Calculated properties

1. LiCrGe<sub>2</sub>O<sub>6</sub> pyroxene: HSEsol G<sub>iso</sub> 65.7 GPa, polycrystalline elastic modulus E 166 GPa, orientation-averaged Poisson's ratio 0.259, single-crystal elastic constant C11 209 GPa, single-crystal elastic constant C12 91.2 GPa, single-crystal elastic constant C13 73.1 GPa
2. antifluorite magnesium stannide [Fm-3m, cubic]: PBE+D3 G<sub>iso</sub> 30.6 GPa, polycrystalline elastic modulus E 74.9 GPa, orientation-averaged Poisson's ratio 0.224, single-crystal elastic constant C11 79.0 GPa, single-crystal elastic constant C12 28.3 GPa, single-crystal elastic constant C13 28.3 GPa [measured: shear modulus = 34.2 GPa (single crystal, isotropic average of measured single-crystal elastic constants), C11 = 82.4 GPa (300 K), C12 = 20.8 GPa (300 K)]
3. AlB2-type ScB2 [P6/mmm]: r²SCAN0 G<sub>iso</sub> 216 GPa, polycrystalline elastic modulus E 479 GPa, orientation-averaged Poisson's ratio 0.109, single-crystal elastic constant C11 538 GPa, single-crystal elastic constant C12 53.4 GPa, single-crystal elastic constant C13 59.4 GPa [measured: Young's modulus = 480 GPa (experiment quoted from Levchenko et al.)]
4. cubic Laves phase ZrCr<sub>2</sub>: vdW-DF3-opt2 G<sub>iso</sub> 52.9 GPa, polycrystalline elastic modulus E 145 GPa, orientation-averaged Poisson's ratio 0.372, single-crystal elastic constant C11 254 GPa, single-crystal elastic constant C12 156 GPa, single-crystal elastic constant C13 156 GPa
5. CaFeSi2O6 [C2/c]: revPBE+D3 G<sub>iso</sub> 57.7 GPa, polycrystalline elastic modulus E 149 GPa, orientation-averaged Poisson's ratio 0.289, single-crystal elastic constant C11 226 GPa, single-crystal elastic constant C12 90.1 GPa, single-crystal elastic constant C13 67.7 GPa [measured: shear modulus = 61 GPa (hedenbergite)]
6. cubic La1 P12 Ru4 [Im-3, cubic]: HSE06 hybrid DFT G<sub>iso</sub> 115 GPa, polycrystalline elastic modulus E 286 GPa, orientation-averaged Poisson's ratio 0.243, single-crystal elastic constant C11 332 GPa, single-crystal elastic constant C12 112 GPa, single-crystal elastic constant C13 112 GPa
7. gamma-copper(I) bromide [F-43m, cubic]: r2SCAN meta-GGA G<sub>iso</sub> 11.4 GPa, polycrystalline elastic modulus E 31.8 GPa, orientation-averaged Poisson's ratio 0.393, single-crystal elastic constant C11 57.9 GPa, single-crystal elastic constant C12 45.4 GPa, single-crystal elastic constant C13 45.4 GPa [measured: C11 = 43.5 GPa, C12 = 34.9 GPa]
8. Ta<sub>4</sub>AlC<sub>3</sub> MAX phase: DFT (PBE) G<sub>iso</sub> 149 GPa, polycrystalline elastic modulus E 369 GPa, orientation-averaged Poisson's ratio 0.241, single-crystal elastic constant C11 454 GPa, single-crystal elastic constant C12 130 GPa, single-crystal elastic constant C13 139 GPa [measured: shear modulus = 132 GPa, Young's modulus = 324 GPa (β, 413 MAX phase), Poisson's ratio = 0.23 (β)]